When the (010) surface of AuAg4Al (space group Cmmm) (12.5 Å film) is calculated with r2SCAN+SOC (remark: doubtful), the work function φ is 4.32 eV.
We ran sX-LDA on monoclinic NbO4Y and found that its calculated widest band gap in the vicinity of the Fermi level is 4.967 eV and its calculated occupied-unoccupied gap is 4.967 eV. As measured, NbO4Y (C2/c) has a band gap of 4.55 eV (monoclinic fergusonite, powder, UV-vis diffuse reflectance).